Simulation summary

According to MACE-MPA-0+D3(BJ) (machine-learned potential), TiHgO2Cl2 [Pmm2] has a heat of formation of -1.73 eV/atom.
At the PBE+U level, CrNaOF3 [P21] shows a heat of formation of -2.65 eV/atom.
According to GGA-PBEsol, Ir5Th [P6/mmm] has a heat of formation of -0.37 eV/atom.
At the PET-OMAD-S (machine-learned potential) level, ordered Sb2Se1.5Te1.5 [C2/m] (remark: doubtful: it includes the strain energy of another functional's geometry) shows a heat of formation of -0.17 eV/atom.
At the GGA-PBE level, Li6SiCrO8 [Pm] (remark: doubtful) shows a heat of formation of -2.27 eV/atom.
At the GGA-PBEsol level, MnZn3O4 [Pm-3m] shows a heat of formation of -1.34 eV/atom.
At the LAK level, VInC2 [R3m] (remark: doubtful: it includes the strain energy of another functional's geometry) shows a heat of formation of 0.50 eV/atom.
According to vdW-DF, AgLiGeO3 [Pmm2] (remark: doubtful: it includes the strain energy of another functional's geometry) has a heat of formation of -1.35 eV/atom.
At the GGA-PBEsol level, cubic ReO3 [Pm-3m] (started as Pm-3m) shows a heat of formation of -1.72 eV/atom. When it is measured, the formation enthalpy is -620 kJ/mol (298 K).
According to WC, cubic PbTiO3 [Pm-3m] has a heat of formation of -2.37 eV/atom. Measurements on PbTiO3 (tetragonal, P4mm) find a formation enthalpy of -1145.2 kJ/mol (298 K).
According to GGA-PBE, Fe2MnO4 [Fd-3m] (remark: doubtful: it includes the strain energy of another functional's geometry) has a heat of formation of -1.29 eV/atom. When it is measured, the formation enthalpy is -292.8 kcal/mol (spinel, 298 K, galvanic cell EMF).
At the GGA-PBEsol level, ordered Ba0.25Sr0.75F2 [R-3m] shows a heat of formation of -3.93 eV/atom.
At the PBEsol+SOC level, wurtzite AlAs (remark: doubtful: it includes the strain energy of another functional's geometry) shows a heat of formation of -0.43 eV/atom. As measured, AlAs (F-43m) has a formation enthalpy of -0.61 eV/atom (298 K, thermochemical tables).
At the vdW-DF-C09 level, GaSbCl [P-3m1] shows a heat of formation of -0.26 eV/atom.
According to r²SCAN, PbAlBa [P-6m2] has a heat of formation of -0.46 eV/atom.
According to PET-OMat-S (machine-learned potential), Fe2NbZr [Amm2] (remark: doubtful: it relaxed to a cell whose proportions differ from the given one's by over 8%) has a heat of formation of -0.02 eV/atom.
According to GGA-PBEsol, HfSi2O6 [C222] has a heat of formation of -3.05 eV/atom.
According to PBE+D3(BJ), AlB3N3P [P3m1] has a heat of formation of -0.82 eV/atom.
At the GGA-PBEsol level, HfSnO4 [R-3m] shows a heat of formation of -2.58 eV/atom.
According to PBE+U, V2LaBaO6 [P4/mmm] has a heat of formation of -3.05 eV/atom.
At the PET-OMat-S (machine-learned potential) level, In3P2As [Imm2] shows a heat of formation of -0.23 eV/atom.
At the GGA-PBEsol level, Hf2ZrSiO8 [Imm2] shows a heat of formation of -3.29 eV/atom.
At the PBE+D3(BJ) level, Na2K2OI2 [I4/mmm] (remark: doubtful: it includes the strain energy of another functional's geometry) shows a heat of formation of -1.44 eV/atom.
According to GGA-PBEsol, CoSiC [F-43m] has a heat of formation of 0.76 eV/atom.